First-principles data

In2 O9 Sc4 [#165] | PBE0 | calculated energy band gap 6.1 eV
In2(CN2)3 [R-3c] | DFT-HSE06 | calculated energy band gap 3.4 eV
B3 magnesium telluride | evGW0 | calculated energy band gap 4.3 eV; vs measured: band gap 3.6 eV
B-type samarium oxide | DFT-HSE06 (remark: 4f levels left out) | calculated energy band gap 5.3 eV; vs measured: Sm2O3 (B-form, C2/m): optical gap 5.04 eV (film, 298 K, UV absorption edge)
Ca2 Cd1 Hg1 S4 [#121] | DFT-HSE06 | calculated energy band gap 2.6 eV
zincblende magnesium selenide | G0W0 with spin-orbit coupling | calculated energy band gap 4.5 eV; vs measured: band gap 4.0 eV (zincblende)
Ca2 Cu2 Hf1 S5 [#12] | PBE0 | calculated energy band gap 1.8 eV
Cd5SeS4 [P21] | G0W0 with spin-orbit coupling | calculated energy band gap 2.2 eV
Pm6 S4 Zn1 [#63] | r2SCAN+rVV10 (remark: 4f levels left out) | calculated energy band gap 0.0 eV
Cu2 S2 Se1 Si1 [#44] | DD-r2SCANH with spin-orbit coupling | calculated energy band gap 1.2 eV
Ho2PoS2 [Immm] | DFT-HSE06 (remark: 4f levels left out) | calculated energy band gap 2.3 eV
Cu3Zn2Al [Cmmm] | DFT-r2SCAN | calculated energy band gap 0.0 eV